Simulation summary

DFT-PBEsol gives monoclinic CoGe (C2/m, no. 12) an a-axis length of 11.53 Å, a cell parameter along the b axis of 3.712 Å, a c-axis length of 4.863 Å, a mass per unit volume of 8.517 g/cm3, an average nearest-neighbor distance of 2.365 Å and a conventional-cell β of 99.67 degrees. Experimentally, it has a = 11.65, b = 3.807, c = 4.945 Å (on the paper's own axes) and a density of 8.24 g/cm³ (Ni3Sn4 type, pycnometric).
DFT-PBE predicts that Sc5InN6 (C2/m) (-1.6% biaxial strain in the (001) plane) has an a-axis length of 16.41 Å, a cell parameter along the b axis of 3.173 Å, a c-axis length of 5.613 Å, a mass per unit volume of 5.081 g/cm3, an average nearest-neighbor distance of 2.222 Å and a minimum first-shell coordination distance d_min of In of 2.283 Å.